Task: estimate the DFT-HSE06 result for MgTiN2 (R-3m).
Answer: calculated smallest direct gap 2.593 eV

Task: estimate the DFT-PBEsol result for Si at the Fe position (Si_Fe) in B2 CoFe (1 in 16).
Answer: substitution energy -1.4 eV

Task: estimate the HISS result for a neutral Ru-on-Al antisite (Ru_Al) (11-fold site) in tetragonal TiRuAl₅ (P4/mmm, no. 123) (28-atom cell).
Answer: density of states within about 0.4 eV of the Fermi level 0.339 states/eV per atom

Task: estimate the DFT-r2SCAN result for S at the Se position (S_Se) (next to 3 Cd and 1 Zn) in trigonal Cd₂ZnSe₃ (P31m, no. 157) (1 in 18).
Answer: lattice constant a 7.290 Å, lattice constant c 6.906 Å, mean distance from the doped site to its 4 nearest neighbours 2.491 Å and change in volume per atom -0.734 %

Experimentally, bulk YNbO4 (monoclinic fergusonite, C2/c) has a band gap of 4.55 eV (powder, UV-vis diffuse reflectance).
Q: What does DFT-HSE06 give for the (010) facet of monoclinic yttrium niobate (YNbO₄) (P2/c, no. 13) (5.4 Å film)?
A: The calculated smallest direct gap is 5.598 eV.

Task: estimate the DFT-r2SCAN result for the tetragonal CoPt₂Ni (100) surface (I4/mmm, no. 139) (5.7 Å film).
Answer: work function 5.1 eV

Q: What does DFT-HSE06 give for the monoclinic Sr₄Cu₂Al₃ (110) surface (C2/m, no. 12) (15.5 Å film)?
A: The calculated band gap is 0.0 eV.

Q: What does DFT-r2SCAN give for a neutral Zr-on-Y antisite (Zr_Y) in monoclinic Y₂ScZr₃N₆ (C2/m, no. 12) (36-atom cell)?
A: The mean outward shift of the defect site's first shell of neighbours is -0.059 Å and the largest shift of a host atom is 0.066 Å.

Q: What does HSEsol give for rhombohedral Au₁₂InSi (R3̄, no. 148)?
A: The density of states within about 0.4 eV of the Fermi level is 0.219 states/eV per atom.

Q: What does DFT-PBEsol give for orthorhombic ScAlTa₂O₈ (Cmmm, no. 65)?
A: The transverse speed of sound in a polycrystal is 3.903 km/s and the elastic Debye temperature is 581.7 K.

Q: What does DFT-r2SCAN give for rhombohedral Zn₃AlGa₄ (R3̄m, no. 166)?
A: The density is 6.420 g/cm³, the mean distance to the nearest neighbour is 2.706 Å, the lattice constant a is 6.007 Å, the lattice constant c is 12.46 Å, the mean distance from Ga to its 6 nearest neighbours is 2.706 Å and the mean distance from Al to its 6 nearest neighbours is 2.706 Å.

Task: estimate the DFT-r2SCAN result for a neutral Mo-on-Cu antisite in Cu6MoO8 (Pm-3) (30-atom cell) (remark: doubtful).
Answer: mean outward shift of the defect site's first shell of neighbours 0.017 Å and largest shift of a host atom 0.064 Å

Task: estimate the MACE-MPA-0 (machine-learned potential) result for the orthorhombic Ta₂WMn (100) surface (Pmma, no. 51) (8.9 Å film).
Answer: surface energy 2.7 J/m²

Q: What does HSEsol give for Fe at the Mo position (Fe_Mo) (next to 1 S, 2 Se and 3 Te) in monoclinic Mo₃S₂SeTe₃ (Cm, no. 8) (1 in 15) (remark: doubtful)?
A: The calculated widest gap near the Fermi level is 0.490 eV and the calculated gap between filled and empty levels is 0.490 eV.

Task: estimate the SevenNet-l3i5+D3(BJ) (machine-learned potential) result for tetragonal Y₃Sc₄N₇ (I4mm, no. 107).
Answer: formation energy -1.9 eV per atom

Q: What does SevenNet-0 (machine-learned potential) give for the orthorhombic TiTaMo₂ (001) surface (Cmcm, no. 63) (9.0 Å film)?
A: The surface energy is 2.4 J/m².

Task: estimate the DFT-PBEsol result for Hf at the Mo position (Hf_Mo) in cubic TiTaMoRu (F4̄3m, no. 216) (1 in 8).
Answer: density of states within about 0.4 eV of the Fermi level 0.666 states/eV per atom

Task: estimate the MACE-MPA-0+D3(BJ) (machine-learned potential) result for the trigonal MgCd₃Zn₂S₆ (101̄0) surface (P31m, no. 157) (12.0 Å film).
Answer: surface energy 0.5 J/m²

Q: What does DFT-r2SCAN give for triclinic TiAlBrCl₅ (P1, no. 1)?
A: The volume is 22 Å³ per atom.

Task: estimate the DFT-PBEsol result for Zn at the Ag position (Zn_Ag) (site 3 of 3) in monoclinic Ba₆Ag₅Ga (C2/m, no. 12) (1 in 10).
Answer: substitution energy 0.1 eV

Task: estimate the HSEsol result for Ni5Pt3Pd6Al2 (C2).
Answer: spin polarisation near the Fermi level -18.27 % and largest spin moment on one atom 1.002 μB

As measured, FePt3 (disordered fcc, Fm-3m) has a saturation moment per atom of 1 μB (disordered by cold working, low temperature).
Q: What does N12 give for tetragonal FePt₃ (I4/mmm, no. 139)?
A: The net magnetic moment is 1.0 μB per atom.

Q: What does DFT-PBEsol give for quaternary Heusler CrFeCoGe (F4̄3m, no. 216)?
A: The lowest optical phonon at the zone centre (negative if imaginary) is 231.0 cm⁻¹.

Q: What does DFT-HSE06 give for a neutral Ra-on-Hf antisite (Ra_Hf) in cubic RaHfO₃ (Pm3̄m, no. 221) (35-atom cell)?
A: The calculated widest gap near the Fermi level is 4.034 eV, the calculated gap between filled and empty levels is 0.450 eV, the net spin moment of the cell is 2 μB and the largest spin moment on one atom is 0.341 μB.

Task: estimate the DFT-PBEsol result for Sb at the Sn position (Sb_Sn) in tetragonal SnSi₅C₆ (P4̄m2, no. 115) (1 in 4).
Answer: substitution energy 1.3 eV

Q: What does DFT-HSE06 give for the tetragonal SrRhCoAs₂ (100) surface (I4̄m2, no. 119) (5.9 Å film) (remark: doubtful: it includes the strain energy of another functional's geometry)?
A: The surface energy is 1.1 J/m².

Q: What does DFT-PBEsol give for a film with its surfaces parallel to the (100) planes of PdPb₂ (about 14 Å thick, with In for the outermost Pb)?
A: The calculated band gap is 0.0 eV.

Q: What does DFT-HSE06 give for a neutral O interstitial defect (Oᵢ) in monoclinic SnSTe (C2, no. 5) (36-atom cell)?
A: The largest shift of a host atom is 0.615 Å.

Task: estimate the MACE-MPA-0 (machine-learned potential) result for a neutral W vacancy in NbWTi2C4 (R-3m) (32-atom cell, from the pure elements).
Answer: formation energy 4.1 eV

Task: estimate the MGGAC result for Sr at the Ca position (Sr_Ca) in a sheet of calcium hydride iodide (CaHI) (25% Sr).
Answer: electron affinity 2.4 eV

Task: estimate the mBEEF result for an isolated sheet of InAsS₃.
Answer: electron affinity 4.9 eV

Q: What does LAK give for a neutral Au monovacancy (V_Au) in tetragonal Sr₂PtAuN (P4/mmm, no. 123) (30-atom cell)?
A: The density of states within about 0.4 eV of the Fermi level is 0.426 states/eV per atom.